DFT results

Calculations on VMoS5 (I4mm) with vdW-DF-C09 yield a calculated band-gap energy of 0.0 eV.

Calculations on cubic BaZrO3 (Pm-3m) with DFT (PBE) yield a polycrystalline shear modulus in the Voigt-Reuss-Hill approximation of 92.72 GPa, an E_VRH of 230.6 GPa, a c11 of 290.2 GPa, a c12 of 79.45 GPa and a c44 of 85.13 GPa. As measured, it has a shear modulus of 97.2 GPa (polycrystal, 96% dense, 298 K) and a Young's modulus of 240.5 GPa (polycrystal, 96% dense, 298 K).

With DFT (PBE), we obtain for ordered Ba2Mg0.5Zn0.5As2 (I222, #23) (biaxially strained by -1.5% in the (001) plane) a calculated band-gap energy of 0.7 eV.

With r²SCAN+D3(BJ), we obtain for Cs2SnCdCl6 (P4/mmm, #123) (remark: doubtful: it includes the strain energy of another functional's geometry) an enthalpy of formation of -1.7 eV atom⁻¹.

With PBE+D4, we obtain for NaCuCl2 (Amm2, #38) an electron band mass of 0.29 m₀.

With DFT-LDA, we obtain for WMo2 (Fmmm, #69) a near-Fermi-level density of states (DOS, window half-width ≈ 0.2 eV) of 0.558 states/eV per atom and a mean Fermi velocity ⟨v_F⟩ of 7.561 10⁵ m/s.

With SCAN, we obtain for a nanosheet of InSe (indium(II) selenide) an IP of 6.2 eV.

Calculations on AgAl3 (Cmmm, #65) with DFT (PBEsol) yield a near-Fermi-level density of states (DOS, window half-width ≈ 0.2 eV) of 0.355 states/eV per atom.

Calculations on Ga3P2As (C222, #21) with DFT (PBE) yield an energy relative to the I-4m2 ordering of -0.473 meV per atom.

With PBE+U, we obtain for Pb3SnTi2O9 (Cmm2, #35) a reciprocal of the direction-averaged inverse hole effective mass of 0.616 m₀.

Calculations on Ba2TiSnO6 (P4/mmm, #123) (biaxially strained by +0.75% in the (001) plane) with rigid-ion Morse (force field) yield a cell volume per atom of 14 Å^3/atom.

With SevenNet-l3i5 (machine-learned potential), we obtain for Ba2ZrSnO6 (Fm-3m, #225) a minimum optical phonon frequency ω_min at the Γ point (imaginary modes negative) of 60.30 cm-1.

Calculations on Sc3GaO6 (R3, #146) (biaxially strained by +1.5% in the (11-20) plane) with DFT (r2SCAN) yield an energy relative to the unstrained structure of 4.353 meV per atom and a mean biaxial stress (tension positive) of 4.289 GPa.

With DFT (r2SCAN), we obtain for La2MnNiO6 (P21/c) a magnetic moment per atom of 0.5 μB/atom. In experiments on La2MnNiO6 (P21/c), the net moment is 0.495 μB/atom (roughly, at 5 K, from the saturation magnetisation, on a polycrystal).

Calculations on TiZr2NbN4 (Cmmm) with PET-MAD-S 1.6 (machine-learned potential) yield a polycrystalline shear modulus in the Voigt-Reuss-Hill approximation of 123.9 GPa and an E_VRH of 315.7 GPa.

With PBE+D3(BJ), we obtain for ordered W0.75Mo0.25Se1.5Te0.5 (Pmm2, #25) an enthalpy of formation of -0.5 eV atom⁻¹.